DFT results

When Sc3VO (No. 123) is calculated with r2SCAN, the position of the reflectivity dip is 500 nm and the reflectivity at the bottom of the spectral dip is 42 %.
When BaNb2V2O11 (No. 166) is calculated with HSE06, the calculated direct band gap is 3.58 eV and the calculated Eg^SOC is 3.54 eV.
We ran HSE06 on CsLiSbCl6 (No. 149) and found that its calculated band gap Eg is 0.9 eV.
We ran r2SCAN+rVV10 on SrCuMnTe3 (Cmcm) and found that its average Bader volume per Sr atom is 19.8 Å^3, its average Bader volume per Cu atom is 15.0 Å^3, its average Bader volume per Mn atom is 13.5 Å^3 and its average Bader volume per Te atom is 36.4 Å^3.
When C9H9NO4 (No. 2) is calculated with r2SCAN+rVV10, the shortest H–O distance is 1.02 Å, the shortest C–H distance is 1.08 Å, the shortest C–O distance is 1.23 Å, the shortest O–N distance is 1.23 Å and the dNN(C–C) is 1.38 Å.
When Li3Cd2IrO6 (C2/m) is calculated with r2SCAN, the size of the spin moment per iridium atom with spin-orbit interaction included is 0.77 μB.
When alpha-Zn2P2O7 is calculated with HSE06, the calculated direct band gap is 6.09 eV and the calculated Eg^SOC is 5.94 eV.
We ran r2SCAN on Sc3RhInAl2Ge2 (No. 38) and found that its ε2 at 0.5 eV excluding the intraband (Drude) term is 18, its ε2 at 0.75 eV excluding the intraband (Drude) term is 10, its ε2 at 1 eV excluding the intraband (Drude) term is 19, its ε2 at 1.25 eV excluding the intraband (Drude) term is 21, its ε2 at 1.5 eV excluding the intraband (Drude) term is 21 and its ε2 at 2 eV excluding the intraband (Drude) term is 19.
We ran r2SCAN+rVV10 on CsNaP3 (No. 69) and found that its enthalpy of formation is -0.5 eV per atom.
We ran r2SCAN+rVV10 on IrTe5 (C2/m) and found that its Re(ε) at 633 nm is -8.2 and its ε2 at 633 nm is 20.
When NdVO3 (No. 2) is calculated with r2SCAN+U, the electron effective mass me* (28° off the b-axis) is 9.7 mₑ, the electron effective mass at 12° from the normal to the bc plane is 11 mₑ and the electron effective mass along a direction 11° from [011] is 27 mₑ.
When RbSmTe2 (No. 166) is calculated with r2SCAN+rVV10 (remark: 4f levels left out), the bandgap pressure coefficient αP is -81.4 meV/GPa, the calculated band gap volume deformation potential is 2.51 eV, the calculated hydrostatic deformation potential of the lowest direct gap (dE/d ln V) is 2.28 eV and the inverse volume compressibility is 30.9 GPa.
We ran r2SCAN+U shifted to the HSE06 gap on LaNiTeO6 (C2) and found that its long-wavelength refractive index is 2.06, its high-frequency dielectric constant is 4.23, its real part of the complex refractive index at 589 nm is 2.17, its static electronic birefringence is 0.235, its birefringence at 589 nm is 0.313 and its direct absorption onset at α = 1 μm⁻¹ is 2.54 eV.
When AgAsSe2 (No. 99) is calculated with r2SCAN, the average volume per atom is 23 Å³/atom. In the lab, AgAsSe2 (R-3m) shows a volume of 22.54 Å³/atom (diffraction).
When Ag5(AsO4)Se (No. 129) is calculated with r2SCAN with spin–orbit coupling, the spin splitting ΔEVB is 0.00 meV, the linear-in-k valence-band spin-splitting parameter is 0.00 eV Å, the spin splitting ΔCB is 0.00 meV and the spin-splitting coefficient αCB is 0.00 eV Å.
We ran r2SCAN on Ba2Cu2PuS5 (No. 12) and found that its splitting between the top valence band and the next same-spin band is 0.01 eV.
When RbAg2(CO3)2 (P-1) is calculated with r2SCAN, the O 2p orbital occupancy per atom is 4.8 and the centroid of the occupied O 2p PDOS (EF = 0) is -4.18 eV.
When Ca2PF (Pmmn) is calculated with r2SCAN, the average Bader charge of Ca is 1.48 e, the average Bader charge of P is -2.08 e and the average Bader charge of F is -0.88 e.
We ran r2SCAN+rVV10 on BaHgGa2Cl8 (R-3) and found that its energy above hull (E_hull) is 74 meV atom⁻¹, its cohesive energy per atom is 3.26 eV per atom, its volumetric mass density is 3.58 g/cm3 and its formation energy with SOC is -1.627 eV per atom.
When Ca2EuBi2 (P-3m1) is calculated with r2SCAN+rVV10, the effective mass of electrons in the (001) plane is 0.46 mₑ and the me* along c is 1.8 mₑ.
We ran r2SCAN+rVV10 shifted to the HSE06 gap on KGaZrBr6 (No. 163) and found that its direct absorption onset at α = 1 μm⁻¹ is 2.91 eV, its calculated onset energy in excess of the band gap Eg is 0.00 eV, its direct absorption onset at α = 10 μm⁻¹ is 2.91 eV, its α_dir(589 nm) is 0.00 per μm and its ideal solar conversion efficiency of a 0.5 micron thick PV cell without phonon-assisted absorption is 4.2 %.
When LaScAu (No. 129) is calculated with r2SCAN, the bare conduction-electron plasma energy Ep is 3.62 eV, the smallest principal value of unscreened ħω_p is 3.07 eV, the lowest bulk plasmon energy is 5.56 eV, the Q_LSP (−ε′/ε″) at 633 nm is 0.03, the fraction of incident sunlight absorbed by an opaque specimen is 44 % and the daylight transmittance of a 10 nm film is 24 %.
We ran r2SCAN+rVV10 on Ba3Pd2Sb4 (No. 12) and found that its enthalpy of formation is -1.0 eV per atom.
We ran r2SCAN on Ir2CuGa2 (No. 127) and found that its enthalpy of formation is -0.3 eV per atom.